{"formula": "Ca2H3PO6", "sg": "P-62m", "case": "+3.6% strain along [0001], no Poisson relaxation", "xc": "DFT (PBEsol)", "remark": "doubtful", "direction-averaged hole mass mh (harmonic mean) [m0]": 1.503}
{"formula": "chalcopyrite MgSiP2", "case": "+1.6% strain along [001], no Poisson relaxation", "xc": "DFT (PBE)", "CBM effective mass [m0]": 0.36}
{"formula": "TiO2", "sg": "C2/m", "case": "on the lattice of ZrO2", "experimental value": "unstrained TiO2 (anatase, I41/amd): hole mass = 0.8 m_e", "xc": "DFT (PBE)", "remark": "doubtful: a control may not isolate what it is meant to, or may not be quite as described", "direction-averaged hole mass mh (harmonic mean) [m0]": 2.638}
{"formula": "InGaAlP3", "sg": "Imm2", "case": "+3% (001) biaxial strain", "xc": "DFT (PBE)", "direction-averaged hole mass mh (harmonic mean) [m0]": 0.245, "strain energy per atom [meV/atom]": 13.23, "half-trace of the in-plane stress tensor (compression negative) [GPa]": 3.067}
{"formula": "NiPb2", "sg": "Pnnm", "xc": "revPBE", "remark": "without LO-TO splitting", "ω_max(Γ) [cm^-1]": 183}
{"formula": "Ga2SeS", "sg": "P63mc", "case": "-1.5% biaxial strain in the (0001) plane, other dimensions held", "xc": "BLYP+D3(BJ)", "direction-averaged hole mass mh (harmonic mean) [m0]": 0.262, "strain energy per atom [meV/atom]": 3.924, "half-trace of the in-plane stress tensor (compression negative) [GPa]": -2.003}
{"formula": "MoCoNiSi6", "sg": "P3m1", "xc": "SevenNet-0 (machine-learned potential)", "C44 [GPa]": 43.95}
{"formula": "Ba2ZrTiO6", "sg": "P4/mmm", "xc": "r2SCAN+SOC", "remark": "doubtful: the result may have an error that comes from the set-up or the analysis", "CBM effective mass [m0]": 0.69}
{"formula": "Mg2SSe", "sg": "P4/mmm", "case": "-1.5% uniaxial strain along [110]", "xc": "DFT-LDA", "CBM effective mass [m0]": 0.31}
{"formula": "AlTa2IrCo8", "sg": "Cm", "xc": "PET-OMat-S (machine-learned potential)", "compression modulus [GPa]": 185}
{"formula": "YAlO3", "sg": "R-3c", "case": "+1% uniaxial deformation along [0001]", "xc": "HSE06@PBE", "computed direct band gap [eV]": 7.101}
{"formula": "Sr2ZnH6", "sg": "I4/mmm", "xc": "DFT (PBEsol)", "atomic volume [Å3/atom]": 11.2}
{"formula": "ordered In0.25Al0.75N", "sg": "Pm", "xc": "DFT (PBE)", "cell parameter a [Å]": 5.233, "unit-cell parameter b [Å]": 3.221, "unit-cell parameter c [Å]": 5.631, "density [g/cm^3]": 4.405, "mean nearest-neighbour distance [Å]": 1.926, "angle between the a and c axes of the conventional cell [°]": 90.31}
{"formula": "ZrTi2N3", "sg": "P-3m1", "xc": "DFT (PBE)", "enthalpy of formation [eV/atom]": -1.70}
{"formula": "InP", "sg": "R-3m", "experimental value": "InP (zincblende, F-43m): band gap = 1.34 eV (300 K, direct)", "xc": "DFT-LDA", "computed direct band gap [eV]": 0.540}
{"formula": "lonsdaleite Ge", "case": "-2.4% equibiaxial strain in (10-10), other strain components zero", "xc": "optB86b-vdW", "strain energy per atom [meV/atom]": 14.50, "half-trace of the in-plane stress tensor (compression negative) [GPa]": -4.148}
{"formula": "InSbSeTe2", "sg": "Cm", "xc": "PET-OMat-S (machine-learned potential)", "atomic volume [Å3/atom]": 33.7}
{"formula": "In2Ga5As7", "sg": "P1", "xc": "r2SCAN meta-GGA", "direction-averaged hole mass mh (harmonic mean) [m0]": 0.086}
{"formula": "MnRhNiSn", "sg": "F-43m", "case": "at 20 GPa", "experimental value": "MnRhNiSn (L2_1 Heusler, Fm-3m) at ambient pressure: saturation moment per atom = 1.01 μB", "xc": "r2SCAN meta-GGA", "total magnetic moment per atom [μ_B/atom]": 1.13}
{"formula": "Ti2Nb4C3", "sg": "P-3m1", "xc": "PET-OMat-S (machine-learned potential)", "Voigt–Reuss–Hill shear modulus [GPa]": 61.49, "Hill-averaged Young's modulus [GPa]": 165.5, "C11 [GPa]": 352.0, "C12 [GPa]": 106.7, "C13 [GPa]": 91.80, "C33 [GPa]": 325.9}
{"formula": "Pt2Al3", "sg": "P-3m1", "case": "-2.4% equibiaxial strain in (0001), other strain components zero", "xc": "DFT (PBEsol)", "remark": "without LO-TO splitting", "ω_max(Γ) [cm^-1]": 378}
{"formula": "In4S3Se3", "sg": "P2/m", "xc": "optB88-vdW", "remark": "doubtful: it includes the strain energy of another functional's geometry", "enthalpy of formation [eV/atom]": -0.60}
{"formula": "SnO2", "sg": "Pbca", "experimental value": "SnO2 (P42/mnm): density = 6.95 g/cm³ (298 K)", "xc": "DFT (PBE)", "density [g/cm^3]": 6.323, "mean nearest-neighbour distance [Å]": 2.077, "cell parameter a [Å]": 5.565, "unit-cell parameter b [Å]": 9.766, "unit-cell parameter c [Å]": 5.826, "average distance from the Sn site to its 6 nearest neighbors [Å]": 2.094}
{"formula": "YGa2AlP4", "sg": "Pm", "xc": "DFT (PBE)", "CBM effective mass [m0]": 0.12}
{"formula": "HfZrS2Se2", "sg": "P3m1", "case": "+2.4% (0001) biaxial strain", "xc": "LDA+SOC", "direction-averaged hole mass mh (harmonic mean) [m0]": 0.436, "strain energy per atom [meV/atom]": 12.08, "half-trace of the in-plane stress tensor (compression negative) [GPa]": 3.479}
{"formula": "PdNi2", "sg": "Immm", "xc": "rSCAN", "total magnetic moment per atom [μ_B/atom]": 0.63}
{"formula": "HfNb3O8", "sg": "Cmmm", "xc": "DFT (PBE)", "remark": "doubtful: it includes the strain energy of another functional's geometry", "enthalpy of formation [eV/atom]": -2.69}
{"formula": "ZnSiTe3", "sg": "R3c", "xc": "DFT (PBE)", "enthalpy of formation [eV/atom]": 0.04}
{"formula": "PbHgTe2", "sg": "R3m", "case": "+1.2% (0001) biaxial strain", "xc": "PBE+D3(BJ)", "CBM effective mass [m0]": 0.25}
{"formula": "La3Tl", "sg": "Pm-3m", "experimental value": "a = 5.13 Å (diffraction)", "xc": "DFT (PBE)", "density [g/cm^3]": 7.851, "mean nearest-neighbour distance [Å]": 3.595, "cell parameter a [Å]": 5.083, "average distance from the Tl site to its 12 nearest neighbors [Å]": 3.595}
{"formula": "WMo3S8", "sg": "Imm2", "case": "+0.8% biaxial strain in the (010) plane", "xc": "PBE+D3(BJ)", "cell parameter a [Å]": 3.175, "unit-cell parameter b [Å]": 24.10, "unit-cell parameter c [Å]": 5.500, "density [g/cm^3]": 5.746, "mean nearest-neighbour distance [Å]": 2.405, "minimum first-shell distance around S [Å]": 2.404}
{"formula": "CsYCdSe3", "sg": "Cmcm", "case": "+2% (010) biaxial strain", "experimental value": "CsYCdSe3 (Cmcm): a = 4.239, b = 15.819, c = 11.064 Å (153 K, diffraction, on the paper's own axes); unstrained CsYCdSe3 (orthorhombic, Cmcm): density = 5.114 g/cm³ (153 K, calculated from X-ray cell)", "xc": "DFT (PBE)", "cell parameter a [Å]": 4.388, "unit-cell parameter b [Å]": 16.17, "unit-cell parameter c [Å]": 11.43, "density [g/cm^3]": 4.678, "mean nearest-neighbour distance [Å]": 2.876, "minimum first-shell distance around Cd [Å]": 2.635}